Compound, Space group, System, Functional, Largest spin moment on one atom [μB], experiment
spinel CdCr2S4, Fd-3m, "+1% biaxial strain in the (001) plane, other dimensions held", GGA-PBEsol, 2.938, "unstrained CdCr2S4 (normal cubic spinel, Fd-3m): ordered moment 3 μB (single crystal, for Cr, 2 K, SQUID magnetometry)"
Na2CoCrF7, "C2/m, monoclinic", -, PBE+U, 2.940, -